Calculated properties

We ran HSE06 on AgAuF₆ (space group P312, trigonal) and found that its computed band gap is 1.5 eV.
We ran HSE06 on Ca₂LaScSe₄ (space group P2/m, monoclinic) and found that its computed band gap is 0.0 eV.
When Mg₂TaNbN₄ (space group P2/m, monoclinic) is calculated with HSE06, the computed band gap is 0.0 eV.
We ran HSE06 on Ba₂CeAg₅S₆ (space group C2/m, monoclinic) and found that its computed band gap is 2.2 eV.
When Co2As2O7 (space group P1) is calculated with HSE06, the computed band gap is 3.7 eV.
When Tl₂BaCeSe₄ (space group P2/m, monoclinic) is calculated with HSE06, the computed band gap is 0.7 eV.
We ran HSE06 on NdCrOSe2 (space group C2/m) (remark: 4f levels left out) and found that its computed band gap is 0.2 eV.
When Rb₃Ag₂MnCl₉ (space group P3̄m1, trigonal) is calculated with HSE06, the computed band gap is 0.0 eV.
When Y2Ru5GeSi2 (space group P4/mbm) is calculated with HSE06, the computed band gap is 0.0 eV.
In experiments on MoTe2 (2H, P63/mmc), the band gap is 0.88 eV (300 K, infrared measurement at ambient conditions). We ran HSE06 on molybdenum ditelluride (MoTe₂) (space group P6̄m2, hexagonal) and found that its computed band gap is 1.4 eV.
When Ni3RuSi2 (space group Pmc21) is calculated with HSE06, the computed band gap is 0.0 eV.
When Cr₃O₈ (space group Pnnm, orthorhombic) is calculated with HSE06, the computed band gap is 1.5 eV.
When Ge₂VSe₄ (space group R3̄m, rhombohedral) is calculated with r²SCAN+rVV10, the computed band gap is 0.0 eV.
We ran HSE06 on AuUI₆ (space group C2/m, monoclinic) and found that its computed band gap is 0.5 eV.
We ran HSE06 on Cs₃TlCr₂Br₉ (space group P3̄m1, trigonal) and found that its computed band gap is 0.0 eV.
We ran HSE06 on vanadium tetrafluoride (VF₄) (space group Pmna, orthorhombic) and found that its computed band gap is 4.0 eV.